DFT results

Calculations on orthorhombic iron monoaluminide (FeAl) (Imma, no. 74) (+3% biaxial strain in the (001) plane) with r2SCAN+SOC yield a calculated band gap of 0.00 eV. Measurements on unstrained FeAl (Pm-3m) find a band gap of 0 eV (metallic, no gap).

With PET-OMAD-S (machine-learned potential), we obtain for cubic MgZrRu4 (F-43m, no. 216) (+3% biaxial strain in the (001) plane, other dimensions held) (remark: without LO-TO splitting) a highest zone-center phonon frequency of 266 cm-1.

Calculations on cubic VCo3Te4 (P-43m, no. 215) with DFT (PBEsol) yield a longitudinal speed of sound in a polycrystal of 3.366 km/s, a transverse speed of sound in a polycrystal of 1.639 km/s and an elastic Debye temperature of 198.5 K.

With DFT (PBEsol), we obtain for orthorhombic Sr2MnO3 (Immm, no. 71) a density of states within about 0.2 eV of the Fermi level of 0.186 states/eV per atom, a spin polarisation near the Fermi level of -21.95 %, a shear modulus (Hill average) of 65.81 GPa, a Young's modulus (Hill average) of 162.2 GPa, a largest spin moment on one atom of 2.741 μB and a Poisson's ratio (Hill average) of 0.233.

Calculations on orthorhombic ordered Sn0.5Si0.5O2 (P222_1, no. 17) with DFT (PBEsol) yield a volume of 17.8 Å³/atom.

With r2SCAN+D3(BJ), we obtain for monoclinic Zr6Al3CN2 (C2/m, no. 12) a volume of 16.4 Å³/atom.

Calculations on Li6S2Se (I4/mmm) (-1.5% biaxial strain in the (001) plane) with DFT (r2SCAN) yield a static dielectric constant of 7.1.

With DFT (LDA), we obtain for PbHg4S3Se2 (C2/m) (on the lattice of PbCd4S3Se2) a calculated band gap of 0.00 eV.

With r2SCANh, we obtain for rhombohedral LaYO2 (R-3m, no. 166) (at 4.5 GPa) a volume of 20.0 Å³/atom.

With AM05, we obtain for HfPdGe (F-43m) a hole mass (harmonic mean over directions) of 0.449 m_e, a shear modulus (Hill average) of 61.00 GPa, a Young's modulus (Hill average) of 161.3 GPa, an elastic constant C11 of 204.0 GPa and an elastic constant C12 of 124.4 GPa.

With rVV10, we obtain for trigonal AcF2I (P-3m1, no. 164) (remark: without LO-TO splitting) a highest zone-center phonon frequency of 322 cm-1.

With DFT (PBEsol), we obtain for BaCaPBr (R-3m) a mean electron effective mass of 0.67 m_e.